formula & symmetry & system & experiment & theory & result \\
\hline
hexagonal CaCu$_{3}$B$_{2}$ & P6/mmm & - & - & DFT (LDA) & electronic density of states near the Fermi level (within about 0.2 eV) 0.508 states/eV per atom \\
InGaAs2O8 & P-1 & - & - & hybrid DFT (HSE06) & formation energy from the elements -1.4 eV atom⁻¹ \\
In2Se5 & I4/m & - & - & vdW-DF-cx & electron band mass 0.18 mₑ \\
Ba2MgS2BrCl & I4mm & - & - & r2SCAN+D3(BJ) & ΔH$_{mix}$ relative to Ba$_{2}$MgS$_{2}$Br$_{2}$ (I4/mmm) and Ba$_{2}$MgS$_{2}$Cl$_{2}$ (I4/mmm) 1.537 meV atom⁻¹ \\
hexagonal NaZnSb & P6$_{3}$mc & - & NaZnSb (P4/nmm): volume 24.61 Å³/atom (diffraction) & PET-OMat-S (machine-learned potential) & mean atomic volume 23 Å³ per atom \\
rhombohedral CrSiTe$_{3}$ & R-3 & +1.6% uniaxial deformation along [1-100] & unstrained CrSiTe3 (R-3): saturation moment per atom 0.56 μB (single crystal, 2 K, vibrating sample magnetometry) & r2SCAN+D3(BJ) & magnetic moment per atom 0.6 μ_B/atom \\
rhombohedral ordered Mg$_{0.8}$Zn$_{0.2}$O & R-3m & - & - & DFT-PBEsol & Debye temperature from elastic constants 778.9 K \\
monoclinic Ag$_{2}$Al$_{2}$S$_{3}$Se & C2 & - & - & DFT-PBEsol & static dielectric constant 9 \\
trigonal La$_{4}$Sc$_{2}$O$_{9}$ & P3m1 & in the La$_{4}$Y$_{2}$O$_{9}$ lattice & - & hybrid DFT (HSE06) & calculated lowest direct bandgap 4.661 eV \\
triclinic SrAs$_{2}$S$_{4}$ & P1 & - & - & optB88-vdW & formation energy from the elements -0.8 eV atom⁻¹ \\
Cs2MoOBr5 & I4mm & on the lattice of Cs2MoOCl5 & - & hybrid DFT (HSE06) & average nearest-neighbor distance 2.624 angstrom; average distance from the Br site to the atoms in its nearest-neighbour shell 2.581 angstrom \\
orthorhombic NbPdGa & Fmm2 & - & - & PBEsol+DMFT & maximum long-time d-shell magnetic moment in the paramagnetic phase 0.067 μB; max. instantaneous d moment 1.740 μB; mass enhancement factor 1.087 \\
HfTi2Ga & Pmmm & - & - & DFT (r2SCAN) & mean atomic volume 18 Å³ per atom \\
tetragonal Pt$_{3}$Ag & I4/mmm & - & - & DFT-PBEsol & electronic density of states near the Fermi level (within about 0.2 eV) 1.294 states/eV per atom; average band velocity magnitude at E$_{F}$ 2.850 10⁵ m/s; direction-averaged Drude plasma frequency 5.277 eV; in-plane Drude plasma frequency 5.562 eV; directionally averaged resistivity–mean free path product 7.173 10⁻¹⁶ Ω m²; in-plane ρ$_{0}$ × λ (⊥ c) 6.569 10⁻¹⁶ Ω m² \\
monoclinic CaMg$_{3}$Se$_{4}$ & Cm & -3.6% uniaxial deformation along [010] & - & DFT (r2SCAN) & strain energy per atom 4.850 meV atom⁻¹; uniaxial stress (+ tensile, − compressive) -1.555 GPa \\
cubic IrNiCuAl & F-43m & - & - & PET-OMat-S (machine-learned potential) & mean atomic volume 13 Å³ per atom \\